PBEsol run on SbNbS4 (I-4) finished: mean atomic volume = 27.7 Å3/atom
GFN1-xTB (tight binding) run on rhombohedral ordered In₀.₅Al₀.₅P₀.₅As₀.₅ (R3m), +1% (0001) biaxial strain finished: mean atomic volume = 23.9 Å3/atom
PET-MAD-S 1.6 (machine-learned potential) run on rhombohedral Nb₃HfN₄ (R3̄m), pressure: 4 GPa finished: mean atomic volume = 10.8 Å3/atom
TPSS run on 1T-PdTe₂, pressure: 8 GPa finished: mean atomic volume = 22.5 Å3/atom [experiment: PdTe2 (P-3m1) at ambient pressure: volume = 23.90 Å³/atom (113 K, diffraction)]